First-principles data

r2SCAN gives PbSi3C2Ge2 in Cmm2 (-2% uniaxial strain along [001]) a volume of 16.7 Å³ per atom.
PBE predicts that YScIn$_{2}$N$_{4}$ in Pmm2, no. 25 (-0.8% strain applied along the [100] axis) has a longest distance from Sc to its first shell of neighbours of 2.380 Å and a mean transverse strain of 0.185 %.
MACE-MPA-0 (machine-learned potential) predicts that In2Ga2AlAs5 in Cm (+1.5% uniaxial strain along [001]) has a volume of 26.0 Å³ per atom.
PBE gives MgPt$_{3}$N$_{3}$F$_{3}$ in Pm, no. 6 (biaxially strained by -3% in the (001) plane, cell otherwise fixed) a density of states within about 0.2 eV of the Fermi level of 0.318 states/eV per atom, an energy relative to the unstrained cell of 31.12 meV/atom and a mean in-plane stress, positive in tension of -12.08 GPa.
PBEsol gives TaNbC in P3m1, no. 156 (50% unlike-species pairs, P3m1 ordering) a density of states within about 0.4 eV of the Fermi level of 0.368 states/eV per atom and an energy relative to the P3m1 order with 33% unlike pairs of -1.857 meV/atom.
In experiments on ZnS (4-layer polytype, P63mc), the volume is 19.81 Å³/atom (diffraction). rev-vdW-DF2 gives zinc sulfide in P6$_{2}$22, no. 180 a volume of 17.9 Å³ per atom.
In experiments on In2Si2O7 (C2/m), the volume is 11.89 Å³/atom (300 K, diffraction). PBE+SOC gives pyrochlore indium disilicate a volume of 9.9 Å³ per atom.
In the lab, BN (F-43m) shows a band gap of 6.0 eV (cubic (zincblende), indirect). GW (G0W0@PBE) gives c-boron nitride a calculated band gap of 6.06 eV.
PBEsol predicts that a two-dimensional structure of Ta$_{2}$MoS$_{6}$ has a mean distance to the nearest neighbour of 2.423 Å, a height between the outermost atoms of 3.163 Å, a lattice constant a of 3.246 Å, a lattice constant b of 16.86 Å and a mean distance from the Ta site to its 6 nearest neighbours of 2.446 Å.
PBEsol gives RuCoNi in Cm, no. 8 (biaxially strained by +2.4% in the (100) plane, cell otherwise fixed) a mean distance to the nearest neighbour of 2.528 Å, a shortest distance from Ni to its first shell of neighbours of 2.542 Å and a longest distance from Ni to its first shell of neighbours of 2.634 Å.
SCAN gives SrPbP in P$\bar{6}$m2, no. 187 a density of states within about 0.2 eV of the Fermi level of 0.276 states/eV per atom and a mean Fermi velocity of 7.449 10⁵ m/s.
PBE0 predicts that ordered Ge$_{0.75}$Sn$_{0.25}$ in P$\bar{3}$m1, no. 164 (biaxially strained by -0.8% in the (0001) plane) (remark: doubtful: the step to a band edge, which was taken from another method's bands, may not hold here) has a calculated smallest direct gap of 0.295 eV.
PBEsol predicts that lithium disulfide in P6$_{3}$/mmc, no. 194 (remark: doubtful) has a mean electronic relative permittivity of 5.880 and a long-wavelength refractive index (mean over directions) of 2.425.
PBE+D3(BJ) gives W4Se5Te3 in Cm (+1.6% biaxial strain in the (100) plane) a hole mass (harmonic mean over directions) of 0.901 m_e, an energy relative to the unstrained cell of 6.503 meV/atom and a mean in-plane stress, positive in tension of 2.996 GPa.
r²SCAN+D3(BJ) gives lithium carbonate in C2/c, no. 15 (remark: doubtful) a hole mass (harmonic mean over directions) of 2.519 m_e.
MACE-MPA-0 (machine-learned potential) predicts that Ti4AlN5 in R-3m has a volume of 9.4 Å³ per atom.
PBE+U gives Sr2Co2VF12 in P-1 a volume of 13.6 Å³ per atom.
As measured, unstrained Fe0.5Co0.5 (Pm-3m) has a saturation moment per atom of 2.42 μB (magnetization). PBE predicts that CoFe in C2/m, no. 12 (+1.5% strain applied along the [010] axis) has a net magnetic moment of 2.17 μB per atom.
r2SCAN gives Ti$_{3}$Hf$_{2}$C$_{2}$N$_{3}$ in Imm2, no. 44 a lattice constant a of 3.120 Å, a lattice constant b of 4.415 Å, a lattice constant c of 15.55 Å, a density of 8.786 g/cm³ and a mean distance to the nearest neighbour of 2.168 Å.
When WO2 (P21/c) is measured, the volume is 11.09 Å³/atom (diffraction). rev-vdW-DF2 predicts that tungsten dioxide in P6$_{3}$/mmc, no. 194 has a volume of 11.6 Å³ per atom.
PBEsol predicts that Ge2AlTaO6 in Fm-3m (remark: doubtful) has a hole mass (harmonic mean over directions) of 0.415 m_e.
rVV10 predicts that SbNiS$_{3}$ in C2/m, no. 12 (under 4.5 GPa) has a volume of 19.0 Å³ per atom.
Measurements on unstrained CrTe (B8_1 (NiAs type), P63/mmc) find a band gap of 0 eV (metallic, no gap). LDA predicts that NiAs-type CrTe in P63/mmc (+2.4% biaxial strain in the (11-20) plane, other dimensions held) has a calculated band gap of 0.00 eV.
PBEsol gives GaAl5P2Sb4 in Cm (+3% uniaxial strain along [010]) a volume of 26.3 Å³ per atom.